First-principles data

ScMnSi in Pnma, on the lattice of ScMnGe by r2SCAN → calculated band-gap energy 0.00 eV
SiO₂ in Cc, under biaxial strain of +1.5% in the (001) plane, other dimensions fixed by SCAN+rVV10 → calculated band-gap energy 5.99 eV; vs experiment: unstrained SiO2 (phase not stated): band gap 9.0 eV (300 K)
AsS₂ in C2/m, uniaxial [010] strain of +2% by HSE06+D3 → calculated band-gap energy 1.45 eV
SrLa₂TiO₆ in R3̄ by RS-DDH → calculated band-gap energy 5.16 eV
SrHfPb₂O₆ in F4̄3m, in the unit cell of CaHfPb₂O₆ by PBEsol → calculated band-gap energy 2.75 eV
AlBiO3 in C2/m, +2% biaxial strain in the (001) plane by PBE0 → calculated band-gap energy 4.25 eV
MgSnP₂O₈ in C2/m, -1% biaxial strain parallel to (010) by B3PW91 → calculated band-gap energy 5.19 eV
Ba3SrCu4O8 in Cm, +3% biaxial strain in the (010) plane by sX-LDA → calculated band-gap energy 0.00 eV
MgCoNi₃O₈ in R3̄m, under biaxial strain of +3% in the (112̄0) plane, other dimensions fixed by LDA → calculated band-gap energy 0.00 eV
ordered In₀.₅Ga₀.₅As₀.₅Sb₀.₅ in P4/mmm, at 1.5 GPa by BEEF-vdW → calculated band-gap energy 0.00 eV
CaYPTe in R3m by HSE06+SOC → calculated band-gap energy 0.70 eV
ordered Mg₀.₃₇₅Hg₀.₁₂₅Zn₀.₅Te in P3m1 by M05-2X → calculated band-gap energy 3.98 eV
C₁₀H₆Br₆N₂O₂ in P1̄ by DD-PBE0 → calculated band-gap energy 4.06 eV
BaHTeI in P6₃mc by HSE06 → calculated band-gap energy 3.31 eV
La₂AsSe in C2/c by r²SCAN+SOC → calculated band-gap energy 0.00 eV
C6H10O3 in P32 by GW (G₀W₀@HSE06) → calculated band-gap energy 8.69 eV
GeBi₆Te₁₀ in R3̄m by revPBE0 → calculated band-gap energy 1.60 eV
LaAuO3 in Ama2, on the lattice of LaCuO3 by HSE06 → calculated band-gap energy 3.67 eV
Al₅N₃PBi in R3m by HSE06 → calculated band-gap energy 0.00 eV
LiAlW₂O₈ in P3̄m1 by PBEsol0 → calculated band-gap energy 6.86 eV
C₁₂H₈N₂O₄ in P1̄, at 2 GPa by HSE06+D3 → calculated band-gap energy 3.36 eV
La2AsBi in Imma by HSE06 → calculated band-gap energy 0.00 eV
Hf4Fe4Cu2Rh2AlIn3 in Fmm2, -1% biaxial strain in the (001) plane by r2SCAN → calculated band-gap energy 0.00 eV
α-Zn₃P₂, -3% biaxial strain parallel to (001) by GW (G₀W₀@r²SCAN) → calculated band-gap energy 0.75 eV; vs experiment: unstrained Zn3P2 (P42/nmc): band gap 1.51 eV (300 K)